Formula; Space group; Theory; Result; measured
tetragonal NaLiHgTe₂; I4̄m2; PET-MAD-S 1.6 (machine-learned potential); E_f -0.7 eV/atom; -
monoclinic AuCl₃ (auric chloride); P2₁/c; PET-MAD-S 1.6+D3(BJ) (machine-learned potential); V/N 26 A^3/atom; volume = 26.81 Å³/atom (diffraction)